Simulation summary

We ran DFT-r2SCAN on tetragonal silver indium sulfide (biaxially strained by -3% in the (110) plane) and found that its average electron effective mass is 0.13 m0.
We ran PW91 on B2 NbRu (Pm-3m) and found that its average DOS within approximately ±0.2 eV of the Fermi level is 1.591 states/eV per atom and its average band velocity magnitude at E_F is 3.095 10⁵ m/s.
When LiCaNiF6 (P-31c) is calculated with DFT-r2SCAN, the largest atomic spin magnetic moment is 2.220 μ_B.
We ran DFT (LDA) on ordered Mg0.5Cd0.5Te (R-3m) (remark: doubtful) and found that its average DOS within approximately ±0.2 eV of the Fermi level is 0.248 states/eV per atom.
When Ru3Pt2 (I4/mmm) is calculated with SevenNet-0 (machine-learned potential), the lowest zone-center optical phonon frequency (negative if imaginary) is 27.51 1/cm.
When Sb2SSeTe (R3m) (-2.25% biaxial strain parallel to (0001), zero out-of-plane strain) is calculated with GW (G0W0 from PBE) (remark: doubtful: the step to a band edge, which was taken from another method's bands, may not hold here), the computed band-gap energy is 0.2 eV.
When Sn3P4 (P63/m) is calculated with PET-MAD-S 1.6 (machine-learned potential), the C44 is 16.10 GPa.
When HfZr3O8 (Cmmm) is calculated with optB88-vdW, the directionally averaged hole effective mass (harmonic mean) is 1.924 m0.
When Sn4Ge3C (P-43m) (at 4.5 GPa) is calculated with DFT-PBE, the V/N is 24 Å3/atom.
When ZnLiF3 (Cmcm) (under 8 GPa pressure) is calculated with DFT-PBE, the computed band-gap energy is 4.6 eV.
When unstrained CuGaO2 (Pna21) is measured, the volume is 11.90 Å³/atom (293 K, diffraction). When copper gallium oxide (Pna21) (biaxially strained by -1.5% in the (100) plane) is calculated with PET-OMat-S (machine-learned potential), the V/N is 12 Å3/atom.
We ran DFT-PBE on SnPbO2S (P4/mmm) (under 3 GPa pressure) and found that its V/N is 18 Å3/atom.
When CsBa2PI2 (P-6m2) is calculated with SevenNet-l3i5 (machine-learned potential) (remark: without LO-TO splitting), the highest optical phonon frequency at Γ is 190 1/cm.
When InSc3YN5 (Cm) is calculated with PET-OMAD-S+D3(BJ) (machine-learned potential), the bulk modulus B is 192 GPa.
We ran DFT-r2SCAN on Co2Rh (P-3m1) (biaxially strained by +2% in the (0001) plane) and found that its net spin moment is 1.4 μ_B/atom.
We ran PW91 on ZrSiS4 (Cmmm) and found that its average DOS within approximately ±0.2 eV of the Fermi level is 0.132 states/eV per atom.